* Ru-Ir-Co compound RuIr2Co in C2/m, #12, +1.6% biaxial strain in the (001) plane, other dimensions held: BLYP net moment 0.34 μB per atom
* Fe2PtPdNi4 in Pmmm, on the lattice of Fe2CoPdNi4: PBEsol net moment 1.13 μB per atom
* Mn2Al2PbSi in P4mm, spins ferromagnetic: rSCAN net moment 0.71 μB per atom
* scandium bismuth iron oxide (ScBiFe2O6) in R3, #146: r2SCAN net moment 0.70 μB per atom
* Pb2TiTaO6 in P4/mmm, +1% uniaxial strain along [100], other dimensions held: PBEsol (remark: doubtful) net moment 0.06 μB per atom
* murashkoite (iron(III) phosphide), +1.5% shear strain between [100] and [001]: PBEsol net moment 0.00 μB per atom
* lithium copper niobium oxide (Li3Cu4NbO8) in C2/m, #12, -1.2% uniaxial strain along [001]: PBEsol net moment 0.13 μB per atom
* calcium yttrium chromium oxide (CaY2CrO6) in R-3, #148, at 8 GPa: PBEsol net moment 0.20 μB per atom
* monoclinic ferric niobate in P2/c, #13: PBEsol (remark: not the ground state) net moment 0.83 μB per atom
* L12 Fe3Pt in Pm-3m, #221, -1% uniaxial strain along [001]: TPSS net moment 2.08 μB per atom [measured: unstrained Fe0.75Pt0.25 (alloy, Fm-3m): saturation moment per atom = 2.2 μB (magnetization)]
* molybdenum iron nickel phosphide (MoFeNi2P2) in Amm2, #38: PBE net moment 0.32 μB per atom
* barium manganese nickel oxide (Ba2MnNiO6) in P4/mmm, #123, +1% uniaxial strain along [110]: revPBE net moment 0.40 μB per atom